Computed values

We ran r2SCAN+rVV10 on TaOF3 (tantalum oxide trifluoride) (I4/m, #87) and found that its theoretical Eg (direct) is 3.48 eV.

We ran DFT-PBE on GaAlSiO4 (P63, #173) and found that its net magnetization is 0.00 μB/atom.

We ran r2SCAN+U+rVV10 on CoB2O3F2 (Cmc21, #36) and found that its net magnetization is 0.00 μB/atom.

When LiB3O4F2 (P-4, #81) is calculated with rev-vdW-DF2, the formation enthalpy is -2.52 eV atom⁻¹.

When Ta2Os (I4/mmm) is calculated with DFT-r2SCAN, the ρ is 18.41 g/cm3, the cohesive energy is 8.36 eV atom⁻¹ and the electronic DOS g(EF) is 0.58 per eV per atom.

We ran DFT-r2SCAN on the Zr-Ni-Be compound Zr6Ni7Be16 (Fm-3m, #225) and found that its formation enthalpy is -0.38 eV atom⁻¹.

When the strontium nickel cobalt nitride Sr2NiCoN2 (P42/mnm, #136) is calculated with DFT-r2SCAN, the maximum on-site magnetic moment is 1.23 Bohr magnetons, the net magnetization is 0.11 T, the magnitude of the spin polarisation of the Fermi-level density of states is 84 % and the lowest energy among non-FM spin configurations, referenced to FM is 22.8 meV per magnetic atom.

When the potassium titanium fluoride KTiF4 (Amm2, #38) is calculated with r2SCAN+U, the ρ is 2.75 g/cm3 and the E_compound − E_competing phases is 25 meV atom⁻¹.

When the silver indium iodide AgInI2 (I4/mcm, #140) is calculated with r2SCAN+rVV10, the net magnetization is 0.00 μB/atom.

We ran r2SCAN+U on the manganese chromium chloride Mn2CrCl6 (Pnnm, #58) and found that its ρ is 3.04 g/cm3 and its E_compound − E_competing phases is 27 meV atom⁻¹.

When the Hf-Ta-Ni-Al compound Hf6Ta2Ni2Al9 (P-6m2, #187) is calculated with DFT-r2SCAN, the mean atomic volume is 16.6 A^3/atom.

When the sodium gold hafnium fluoride NaAuHfF6 (P-6, #174) is calculated with DFT-r2SCAN, the theoretical band gap is 1.94 eV.

We ran DFT-r2SCAN on Cu2O2(SO4) (C2/c, #15) and found that its formation enthalpy is -0.76 eV atom⁻¹.

In experiments on Na3MoCl6 (P-31c), the volume is 25.05 Å³/atom (293 K, diffraction). When Na3MoCl6 (sodium hexachloromolybdate(III)) (P-31c, #163) is calculated with r2SCAN+U+rVV10, the mean atomic volume is 24.4 A^3/atom.

In experiments on CdSO4 (Pmn21), the density is 4.692 g/cm³ (293 K). We ran DFT-r2SCAN on CdSO4 (cadmium(II) sulfate) (Cmcm, #63) and found that its ρ is 4.39 g/cm3, its E_compound − E_competing phases is -92 meV atom⁻¹ and its cohesive energy is 4.10 eV atom⁻¹.

When Co3B (Pnma) is measured, the ordered moment is 1.116 μB (for Co, saturation magnetization) and the net moment is 0.825 μB/atom (at a low temperature, on a bulk sample). We ran DFT-r2SCAN on Co3B (Pnma) and found that its maximum on-site magnetic moment is 1.52 Bohr magnetons, its net magnetization is 1.34 T and its magnitude of the spin polarisation of the Fermi-level density of states is 62 %.

We ran DFT-r2SCAN on Fe6CN (P312) and found that its mean atomic volume is 10.2 A^3/atom.

When Mn3O4 (I41/amd) is measured, the density is 4.86 g/cm³ (hausmannite). We ran DFT-HSE06 on hausmannite (trimanganese tetroxide) and found that its theoretical Eg (direct) is 2.95 eV and its ρ is 4.83 g/cm3.

We ran r2SCAN+U on the strontium manganese iron oxide Sr3MnFeO7 (I4mm, #107) and found that its ρ is 5.46 g/cm3, its E_compound − E_competing phases is 12 meV atom⁻¹ and its electronic DOS g(EF) is 0.08 per eV per atom.

When the copper chloride Cu3Cl4 (I-42m, #121) is calculated with r2SCAN+rVV10, the compression modulus is 31 GPa.

We ran DFT-HSE06 on LiZnScN2 (P3m1) and found that its theoretical Eg (direct) is 3.50 eV.

We ran r2SCAN+U+rVV10 fit to orders on the lead manganese oxide PbMn2O4 (Ama2, #40) (transition: Néel) and found that its Curie–Weiss temperature ΘCW from exchange parameters fitted to magnetic orderings is -52 K, its spin-wave bandwidth from exchange constants fitted to magnetic orderings is 17 meV and its spin-wave velocity vsw from exchange constants fitted to different magnetic orders is 4.5 km/s.

We ran r2SCAN+U on the rubidium cobalt oxide RbCoO2 (P4/nmm, #129) and found that its net magnetization is 0.00 μB/atom.

We ran DFT-r2SCAN on CrMoN2 (P63/mmc) and found that its mean atomic volume is 9.2 A^3/atom.

When B2O2NH (C2, #5) is calculated with DFT-HSE06, the theoretical band gap is 6.29 eV.

When AuP (Cmcm) is calculated with DFT-r2SCAN, the mean atomic volume is 22.8 A^3/atom.

When LiBiF6 (lithium hexafluorobismuthate) (R-3, #148) is calculated with DFT-PBE, the ρ is 4.49 g/cm3, the E_compound − E_competing phases is -97 meV atom⁻¹ and the cohesive energy is 3.56 eV atom⁻¹.

We ran RPBE against the same mixture on the yttrium titanium boride YTiB4 (P6/mmm, #191) (compare: mixture) and found that its E_RPBE(compound) − E_RPBE(competing-phase mixture) is 24 meV atom⁻¹.

When LiLa2TaO6 (P21/c) is calculated with DFT-PBE, the mean atomic volume is 13.3 A^3/atom.

When Fe2RhP (I-4) is calculated with DFT-r2SCAN, the maximum on-site magnetic moment is 2.68 Bohr magnetons, the net magnetization is 1.25 T, the magnitude of the spin polarisation of the Fermi-level density of states is 33 % and the lowest energy among non-FM spin configurations, referenced to FM is 23.3 meV per magnetic atom.

When the potassium tin sulfide K2Sn2S5 (C2/c, #15) is calculated with DFT-r2SCAN, the exothermicity of the O2 uptake reaction is 4.52 eV per molecule and the first-step gravimetric O2 capacity is 13.4 %.

When the Zr-Pt-Al compound ZrPtAl (Pnma, #62) is calculated with DFT-r2SCAN, the mean atomic volume is 17.7 A^3/atom.